{"compound": "AlAuS2", "space_group": "C2/c", "method": "rMS-RPBEl", "average volume per atom [Å³/atom]": 19.3}
{"compound": "BiO4Sb", "space_group": "Cm", "experiment": "BiO4Sb (C2/c): volume = 12.86 Å³/atom (293 K, diffraction)", "method": "r²SCAN+D3(BJ)", "average volume per atom [Å³/atom]": 14.9}